Calculated properties

- NiAs-type BiRh: r2SCAN meta-GGA V/N 21.0 A^3/atom; vs measured: volume = 20.55 Å³/atom (diffraction)
- trigonal As6B3Ga2Sb in #156: PBE+D2 density of states within about 0.4 eV of the Fermi energy 0.404 states/eV per atom
- orthorhombic lutetium yttrium indium oxide LuYIn2O6 in #44: r²SCAN+D3(BJ) reciprocal of the direction-averaged inverse hole effective mass 1.307 m_0
- cubic ordered Mg0.5Zn0.5O in #227: rigid-ion Morse (force field) ΔE relative to the R-3m configuration 0.001 meV atom⁻¹
- trigonal ordered Hf1.5Ti0.5NbN3 in #164: DFT (PBEsol) density of states within about 0.4 eV of the Fermi energy 0.363 states/eV per atom
- hexagonal AlAs8B7 in #187: PBE+D3(BJ) V/N 19.0 A^3/atom
- hexagonal tantalum germanide Ta5Ge3 in #193: DFT (PBEsol) length of lattice vector a 7.581 Å, lattice parameter c 5.284 Å, density 14.18 g/cm³, nearest-neighbor distance averaged over all atoms 2.626 Å; vs measured: a = 7.581 Å (D8_8)
- BaTiO3 in Amm2, -1.6% biaxial strain in the (001) plane: rigid-ion Morse (force field) (remark: doubtful) V/N 12.5 A^3/atom; vs measured: unstrained BaTiO3 (Amm2): volume = 12.87 Å³/atom (diffraction)
- cubic Li2AgSn intermetallic in #216, under 5 GPa: TPSS density of states within about 0.2 eV of the Fermi energy 0.241 states/eV per atom, Fermi-surface average of v_F 10.76 10⁵ m/s
- CaMg2Bi2 in P-3m1, +3% uniaxial strain along [0001]: r2SCAN meta-GGA reciprocal of the direction-averaged inverse hole effective mass 0.157 m_0, energy difference ΔE with respect to the unstrained lattice 4.946 meV atom⁻¹, σ_uniaxial (tensile > 0) 1.785 GPa; vs measured: unstrained CaMg2Bi2 (P-3m1): hole mass = 0.46 m_e (single crystal, density-of-states mass from room-temperature Seebeck and Hall data)
- KTi2CP in P4mm, -2.25% biaxial strain in the (110) plane: DFT (PBEsol) (remark: without LO-TO splitting) highest phonon wavenumber at q = 0 (without LO–TO splitting) 617 cm⁻¹
- cubic perovskite Br3CsPb, (001) plane strained biaxially by +1.5%, remaining dimensions unchanged: AM05 (remark: doubtful) energy difference ΔE with respect to the unstrained lattice 3.109 meV atom⁻¹
- δ-AuSn, +1% [11-20] uniaxial strain: PET-MAD-S 1.6 (machine-learned potential) (remark: without LO-TO splitting) highest phonon wavenumber at q = 0 (without LO–TO splitting) 160 cm⁻¹
- trigonal Bi6SeTe5 in #156, (0001) biaxial strain, ε = -3%: PBE+D3(BJ) (remark: doubtful: the gap is so narrow that the bands may be crossed or inverted) calculated band gap 0.10 eV
- monoclinic hafnium zirconium vanadium nitride HfZr4V2N7 in #8: DFT (PBEsol) shortest bond length from Hf to its first coordination sphere 2.171 Å, longest Hf bond length in the first coordination shell 2.324 Å
- orthorhombic BaGeHgSe4 in #40, sheared by +5.4% between the [001] and [010] axes: DFT (PBEsol) reciprocal of the direction-averaged inverse hole effective mass 0.756 m_0
- wurtzite GaN in #186, (0001) biaxial strain, ε = -2%: Stillinger-Weber (force field) V/N 11.2 A^3/atom; vs measured: unstrained GaN (P63mc): volume = 11.52 Å³/atom (diffraction)
- tin oxide SnO, isolated sheet, under an in-plane biaxial strain of +2%: DFT (PBEsol) nearest-neighbor distance averaged over all atoms 2.247 Å, out-of-plane distance between the outermost atoms 2.305 Å, shortest bond length from O to its first coordination sphere 2.247 Å, longest O bond length in the first coordination shell 2.247 Å
- orthorhombic Mo2Co3Ni3 intermetallic in #47: DFT (PBEsol) ΔH_f -0.01 eV/atom
- GaAlBP3 in C2221, +1.5% shear strain between [010] and [001]: DFT (PBE) nearest-neighbor distance averaged over all atoms 2.132 Å, shortest bond length from P to its first coordination sphere 2.009 Å, longest P bond length in the first coordination shell 2.039 Å
- tetragonal rubidium potassium manganese fluoride RbKMnF4 in #107: DFT-LDA net magnetic moment μ 0.71 μB/atom
- SnBr2 in P42/mnm: SCAN calculated band gap 1.76 eV; vs measured: SnBr2 (Pnma): band gap = 3.4 eV
- GaAl3As4 in Amm2: GFN1-xTB (tight binding) V/N 22.2 A^3/atom
- B2 ScCd in Pm-3m: r²SCAN+rVV10 V/N 21.6 A^3/atom
- tetragonal lanthanum cobalt aluminum oxide La2CoAlO6 in #123: DFT-LDA highest spin moment of any atom 0.000 μ_B
- trigonal CdS2SeZn2 in #156, (0001) biaxial strain, ε = +1.2%: DFT (PBEsol) V/N 22.3 A^3/atom
- antiperovskite OPbSr3 in #221: MACE-MPA-0 (machine-learned potential) bulk elastic modulus 45 GPa
- cubic tungsten sulfide WS3 in #221: HSEsol calculated band gap 0.00 eV
- ZnGeN2 in R3m: PET-OMAD-S (machine-learned potential) softest optical mode frequency at q = 0 (negative if unstable) 120.0 cm⁻¹
- cubic barium tin titanium oxide Ba2SnTiO6 in #225, (001) plane strained biaxially by +2%, remaining dimensions unchanged: rigid-ion Morse (force field) energy difference ΔE with respect to the unstrained lattice 11.13 meV atom⁻¹, avg. in-plane stress (+ = tension) 6.289 GPa
- trigonal lead bismuth selenide Pb2Bi2Se5 in #164, (0001) biaxial strain, ε = -2%: GFN1-xTB (tight binding) energy difference ΔE with respect to the unstrained lattice 5.443 meV atom⁻¹, avg. in-plane stress (+ = tension) -1.681 GPa
- rhombohedral CaFNSr in #160, (0001) biaxial strain, ε = +1%: r2SCAN meta-GGA energy difference ΔE with respect to the unstrained lattice 1.433 meV atom⁻¹, avg. in-plane stress (+ = tension) 1.513 GPa